DFT results

| Crystal | Symmetry | Case | Theory | Remark | Result | experimental value |
|---|---|---|---|---|---|---|
| RhPS | Pca21 | - | HSE06 | - | energy of formation -0.98 eV per atom | - |
| SnNaP | R3m | - | r2SCAN+rVV10 | without LO-TO splitting | top optical phonon 317 cm⁻¹ | - |
| SrLiAs | Pnma | - | r2SCAN+rVV10 | - | lowest optical vibration at Γ 76 cm⁻¹; highest vibration at Γ, with the longitudinal shift 373 cm⁻¹ | - |
| AlBi2Se4Br | C2/m | - | r2SCAN+D4, averaged at 300 K | - | mean hole mass 0.78 mₑ | - |
| yttrium indate | R3c | - | r2SCAN | - | volume 13.6 Å³ per atom | YInO3 (P63cm): volume = 13.86 Å³/atom (diffraction) |
| HgMoNb2Ti | I4mm | - | r2SCAN+rVV10 | - | energy of formation -0.02 eV per atom | - |
| AlRhLaSi2 | I4mm | - | PET-OMat, quasi-harmonic to first order, on a structure that the potential relaxed and DFT didn't | - | mean linear thermal expansion at 300 K by a learned potential 12.1 10⁻⁶/K; mean linear thermal expansion from 300 to 1000 K by a learned potential 12.9 10⁻⁶/K; mean Grüneisen parameter at 300 K by a learned potential 1.84; thermal pressure coefficient at 300 K by a learned potential 3.66 MPa/K; thermal expansion along a at 300 K by a learned potential 10.3 10⁻⁶/K; thermal expansion along b at 300 K by a learned potential 10.3 10⁻⁶/K | - |
| Sc2HgS4 | Fd-3m | temperature: 300, grain: 50 | Boltzmann equation in PET-MAD, on a structure that the potential relaxed and DFT didn't | - | mean lattice thermal conductivity at 300 K by the Boltzmann equation in a learned potential 2.17 W/(m K); lattice thermal conductivity in its best direction at 300 K by the Boltzmann equation in a learned potential 2.17 W/(m K); lattice thermal conductivity in its worst direction at 300 K by the Boltzmann equation in a learned potential 2.17 W/(m K); ratio of the best direction's lattice thermal conductivity to the worst's at 300 K by the Boltzmann equation in a learned potential 1.00; mean lattice thermal conductivity with one isotope of each element at 300 K by the Boltzmann equation in a learned potential 2.17 W/(m K); mean width of the phonons, as a share of their frequency, at 300 K by the Boltzmann equation in a learned potential 2.3 % | - |
| BiPO4 | P21/m | - | r2SCAN+rVV10 | - | density 6.34 g/cm³; energy above competing phases 10 meV/atom; cohesive energy 5.06 eV/atom | density = 6.323 g/cm³ |
| Li2GeSiO5 | P1 | - | r2SCAN+rVV10 | - | energy of formation -2.36 eV per atom | - |
| Zr2PdSe2S2 | Pm | - | HSE06 | - | calculated band gap 0.35 eV | - |
| MgTiO(PO4)F | P212121 | compare: mixture | RPBE against the same mixture | - | energy in RPBE above the mixture of its competing phases 89 meV per atom | - |
| NaAs4O6Cl | C2/m | - | HSE06 | - | calculated band gap 4.63 eV | - |
| HfBr3 | P63/mcm | - | rev-vdW-DF2 | - | volume 30.2 Å³ per atom | - |
| BaCu2Te2 | Pnma | - | HSE06 | - | calculated least direct gap 1.28 eV; calculated band gap with spin-orbit coupling 1.10 eV | - |
| Li3NaB4O8 | P1 | - | HSE06, on the structure from r2SCAN | - | electronic permittivity in HSE06 2.33 | - |